DFT-r2SCAN run on trigonal SnGe3 in P3m1, No. 156 finished: V/N = 25.8 Å^3/atom
DFT (LDA) run on Ag2BrCl in P4/mmm finished: V/N = 21.0 Å^3/atom
MACE-MPA-0 (machine-learned potential) run on tetragonal RbInS2 in I-42d, No. 122 finished: V/N = 31.7 Å^3/atom [experiment: RbInS2 (C2/c): volume 29.33 Å³/atom (diffraction)]
MACE-MPA-0 (machine-learned potential) run on tetragonal HfZrTiGeO8 in I-4, No. 82 finished: V/N = 10.9 Å^3/atom
SevenNet-0 (machine-learned potential) run on indium monoantimonide (InSb) finished: V/N = 36.5 Å^3/atom [experiment: volume 33.98 Å³/atom (diffraction)]
MACE-MPA-0 (machine-learned potential) run on rhombohedral rhodium aluminide (RhAl) in R-3m, No. 166 finished: V/N = 13.5 Å^3/atom
DFT-PBEsol run on orthorhombic SiC3 in Imm2, No. 44 finished: V/N = 8.1 Å^3/atom
MACE-MPA-0 (machine-learned potential) run on ScMo2Ga4 in I4/mmm finished: V/N = 16.4 Å^3/atom
DFT-PBEsol run on InAlPSb in R3m finished: V/N = 27.0 Å^3/atom
PBE+D3(BJ) run on rhombohedral YBiI6 in R3, No. 146 finished: V/N = 41.8 Å^3/atom
DFT-PBE run on Ag4AuBi in C2 finished: V/N = 20.0 Å^3/atom
MACE-MPA-0 (machine-learned potential) run on orthorhombic cupric selenate (CuSeO4) in Cmcm, No. 63 finished: V/N = 13.0 Å^3/atom
SevenNet-l3i5 (machine-learned potential) run on rhombohedral Ga3Al2PAs4 in R3m, No. 160 finished: V/N = 23.1 Å^3/atom
PET-MAD-S 1.6 (machine-learned potential) run on orthorhombic CdMg3SeTe3 in Pmm2, No. 25 finished: V/N = 32.2 Å^3/atom
MACE-MPA-0 (machine-learned potential) run on TiO2 in Pnma finished: V/N = 17.3 Å^3/atom [experiment: TiO2 (P42/mnm): volume 10.41 Å³/atom (diffraction)]
MACE-MPA-0 (machine-learned potential) run on K2PtCl6-type rubidium hexachlorotellurate(IV) finished: V/N = 33.2 Å^3/atom [experiment: volume 29.77 Å³/atom (diffraction)]